[r2SCAN] SrCa5Te6 (space group #12) (remark: without LO-TO splitting): maximum zone-center phonon frequency (no LO-TO splitting) = 213 1/cm
[PBEsol] HfSi4C3Ge2 (space group #8) (remark: without LO-TO splitting): maximum zone-center phonon frequency (no LO-TO splitting) = 841 1/cm
[MACE-MPA-0 (machine-learned potential)] CdHg5Se2Te4 (space group #8), at 2 gigapascals (remark: without LO-TO splitting): maximum zone-center phonon frequency (no LO-TO splitting) = 157 1/cm
[vdW-DF3-opt2] KNa2VO4 (space group #121), at 2.5 gigapascals (remark: without LO-TO splitting): maximum zone-center phonon frequency (no LO-TO splitting) = 819 1/cm
[r2SCAN] ScTaO4 (space group #36) (remark: without LO-TO splitting): maximum zone-center phonon frequency (no LO-TO splitting) = 967 1/cm
[r2SCAN+rVV10] Mg2CaI6 (space group #12) (remark: without LO-TO splitting): maximum zone-center phonon frequency (no LO-TO splitting) = 245 1/cm
[PBEsol] ordered Si0.5Ge0.375Sn0.125 (space group #160) (remark: without LO-TO splitting): maximum zone-center phonon frequency (no LO-TO splitting) = 458 1/cm
[PET-OMAD-S (machine-learned potential)] Nb5Si (space group #65) (remark: without LO-TO splitting): maximum zone-center phonon frequency (no LO-TO splitting) = 285 1/cm
[PBEsol] Sr3Ag2Cu2P4 (space group #164) (remark: without LO-TO splitting): maximum zone-center phonon frequency (no LO-TO splitting) = 324 1/cm
[r2SCAN] Ge5Pb3C6 (space group #8) (remark: without LO-TO splitting): maximum zone-center phonon frequency (no LO-TO splitting) = 1731 1/cm
[r2SCAN] KAuF6 (space group R-3), on the lattice of RbAuF6 (remark: without LO-TO splitting): maximum zone-center phonon frequency (no LO-TO splitting) = 619 1/cm
[rVV10] tetradymite (Bi2Te2S) (space group #166), uniaxial [11-20] strain of -2% (remark: without LO-TO splitting): maximum zone-center phonon frequency (no LO-TO splitting) = 186 1/cm
[GFN1-xTB (tight binding)] zinc-blende Si0.5Ge0.5, [001], [110] shear strain component = +2.4% (remark: without LO-TO splitting): maximum zone-center phonon frequency (no LO-TO splitting) = 338 1/cm; vs experiment: Si0.5Ge0.5 (diamond-type random alloy, Fd-3m): highest zone-centre phonon = 490 cm⁻¹ (film, 300 K, Raman scattering)
[LDA] CaAg2In (space group #225), at 4.5 gigapascals (remark: without LO-TO splitting): maximum zone-center phonon frequency (no LO-TO splitting) = 232 1/cm
[PBEsol] RbAuS2 (space group #127) (remark: without LO-TO splitting): maximum zone-center phonon frequency (no LO-TO splitting) = 330 1/cm
[PBEsol] ordered InP0.75Sb0.25 (space group #38), under biaxial strain of +1.5% in the (100) plane, other dimensions fixed (remark: without LO-TO splitting): maximum zone-center phonon frequency (no LO-TO splitting) = 293 1/cm
[r2SCAN] Hg3PtSn8 (space group #221), in the unit cell of Zn3PtSn8 (remark: without LO-TO splitting): maximum zone-center phonon frequency (no LO-TO splitting) = 159 1/cm
[MACE-MPA-0 (machine-learned potential)] La6MnZnN2 (space group #139), -1.2% (110) biaxial strain (remark: without LO-TO splitting): maximum zone-center phonon frequency (no LO-TO splitting) = 300 1/cm
[vdW-DF2] CsRbLi2S2 (space group #99) (remark: without LO-TO splitting): maximum zone-center phonon frequency (no LO-TO splitting) = 368 1/cm
[PBEsol] Ag2CdGeTe2Se2 (space group #5) (remark: without LO-TO splitting): maximum zone-center phonon frequency (no LO-TO splitting) = 248 1/cm
[HSE06] Rb2SrIn (space group #123) (remark: without LO-TO splitting): maximum zone-center phonon frequency (no LO-TO splitting) = 70 1/cm
[rVV10] HfSnSe4 (space group #12), in the unit cell of HfSnS4 (remark: without LO-TO splitting): maximum zone-center phonon frequency (no LO-TO splitting) = 234 1/cm
[PET-MAD-S 1.6 (machine-learned potential)] Sc2AlN3 (space group C2/m), +0.75% shear strain between [010] and [100] (remark: without LO-TO splitting): maximum zone-center phonon frequency (no LO-TO splitting) = 762 1/cm
[r2SCAN] Ag2BiAsO6 (space group C2), +2.4% uniaxial strain along [100] (remark: without LO-TO splitting): maximum zone-center phonon frequency (no LO-TO splitting) = 638 1/cm
[HSE06] CsI2 (space group #12) (remark: without LO-TO splitting): maximum zone-center phonon frequency (no LO-TO splitting) = 170 1/cm
[SevenNet-0 (machine-learned potential)] Ge3Si2C (space group P3m1), -1% biaxial strain in the (10-10) plane (remark: without LO-TO splitting): maximum zone-center phonon frequency (no LO-TO splitting) = 683 1/cm
[CHGNet 0.3.0 (machine-learned potential)] In3AlSb4 (space group Pm) (remark: without LO-TO splitting): maximum zone-center phonon frequency (no LO-TO splitting) = 198 1/cm
[r2SCAN] Li2HfO3 (space group #65) (remark: without LO-TO splitting): maximum zone-center phonon frequency (no LO-TO splitting) = 657 1/cm
[HSE06] Na2PtSe2 (space group #36), uniaxial [010] strain of +2.4% (remark: without LO-TO splitting): maximum zone-center phonon frequency (no LO-TO splitting) = 230 1/cm
[PBEsol] TiNi2 (space group #63), +2% strain along [010], no Poisson relaxation (remark: without LO-TO splitting): maximum zone-center phonon frequency (no LO-TO splitting) = 275 1/cm
[PET-MAD-S 1.6 (machine-learned potential)] CsLiHgF6 (space group P3m1) (remark: without LO-TO splitting): maximum zone-center phonon frequency (no LO-TO splitting) = 483 1/cm
[PBEsol] In3Al2P3Sb2 (space group #160), [11-20], [0001] shear strain component = +0.75% (remark: without LO-TO splitting): maximum zone-center phonon frequency (no LO-TO splitting) = 421 1/cm